First-principles data

Calculations on Tl2Cu2ZrSe4 [C2/m] ((001) in-plane biaxial strain of +1%) with HSE06 yield an atomic volume of 24.1 Å^3/atom.
With PBEsol, we obtain for B7NP6 [I-4m2] an atomic volume of 10.7 Å^3/atom.
Calculations on Ag3AuCd2O8 [P-1] with r2SCAN yield an atomic volume of 12.5 Å^3/atom.
Calculations on Be2Zn5S4Se3 [R3m] with r2SCAN yield an atomic volume of 19.4 Å^3/atom.
With PBEsol, we obtain for La12Zn3Al [P4/mmm] an atomic volume of 28.6 Å^3/atom.
Calculations on Ni3Te4 [R-3m] (at p = 10 GPa) with HSE06 yield an atomic volume of 18.1 Å^3/atom.
Calculations on CaLiBi [P4/nmm] with OFR2 yield an atomic volume of 25.7 Å^3/atom.
With r2SCAN, we obtain for O3-NaScO2 [R-3m] an atomic volume of 11.7 Å^3/atom. As measured, it has a volume of 11.77 Å³/atom (diffraction).
Calculations on Nb5Sn3C [P63/mcm] with PBEsol yield an atomic volume of 17.2 Å^3/atom.
Calculations on GeF4 [C2/c] with rVV10 yield an atomic volume of 14.3 Å^3/atom. When GeF4 (I-43m) is measured, the volume is 16.50 Å³/atom (diffraction).
Calculations on Sr3Ge2O7 [I4/mmm] (+3% [110] uniaxial strain) with rigid-ion Morse (force field) yield an atomic volume of 12.6 Å^3/atom.
Calculations on C2H3AgClN [P21/m] (at 4.5 GPa) with r2SCAN+D3(BJ) yield an atomic volume of 11.0 Å^3/atom.
Calculations on Re2Pt2Se5Te3 [P3m1] with r2SCAN+rVV10 (remark: doubtful) yield an atomic volume of 23.1 Å^3/atom.
With LDA, we obtain for ZnSe [R3m] an atomic volume of 21.5 Å^3/atom. In the lab, ZnSe (F-43m) shows a volume of 22.76 Å³/atom (diffraction).
With PBEsol, we obtain for La2VNiO6 [R-3] (+0.5% biaxial strain in the (0001) plane) (remark: not the ground state) an atomic volume of 11.6 Å^3/atom.
Calculations on Co5Cu4Ge2Sb [P3m1] with PBEsol yield an atomic volume of 12.0 Å^3/atom.